Computed values

## Fe3CoNi2 (space group Pmmm, no. 47), under an applied pressure of 2.5 GPa
DFT (PBEsol) results
density of states within about 0.2 eV of the Fermi level: 0.895 states/eV per atom
spin polarisation near the Fermi level: -56.39 %
largest spin moment on one atom: 2.608 μB

## RuNiCu (space group I4mm)
DFT (PBE) results
density of states within about 0.2 eV of the Fermi level: 1.275 states/eV per atom
mean Fermi velocity: 2.736 10⁵ m/s

## NbMo (space group Cmmm, no. 65), under an applied pressure of 8 GPa
DFT-LDA results
density of states within about 0.2 eV of the Fermi level: 0.565 states/eV per atom
mean Fermi velocity: 8.494 10⁵ m/s

## NaCl-type AlSb
DFT (PBE) results
density of states within about 0.2 eV of the Fermi level: 0.570 states/eV per atom
mean Fermi velocity: 8.894 10⁵ m/s

## Co3Ir (space group P4/mmm)
DFT (PBE) results
density of states within about 0.2 eV of the Fermi level: 1.369 states/eV per atom
mean Fermi velocity: 2.941 10⁵ m/s
spin polarisation near the Fermi level: -18.28 %
largest spin moment on one atom: 1.724 μB

## Ba2CoMoO6 (space group P4/mmm, no. 123)
PW91 results
density of states within about 0.2 eV of the Fermi level: 0.366 states/eV per atom
spin polarisation near the Fermi level: -61.75 %
largest spin moment on one atom: 2.386 μB
measured: Ba2CoMoO6 (Fm-3m): ordered moment 2 μB (for Co, 4 K, neutron diffraction)

## TaTi3Si4 (space group Pmmm, no. 47), +4.5% equibiaxial strain in (001), other strain components zero
DFT (r2SCAN) results
density of states within about 0.2 eV of the Fermi level: 0.588 states/eV per atom
energy relative to the unstrained cell: 47.72 meV/atom
mean in-plane stress, positive in tension: 10.73 GPa

## ReRu3 (space group P63/mmc, no. 194), biaxial ε∥ = +2.25%, (10-10) plane
DFT (PBE) results
density of states within about 0.2 eV of the Fermi level: 0.736 states/eV per atom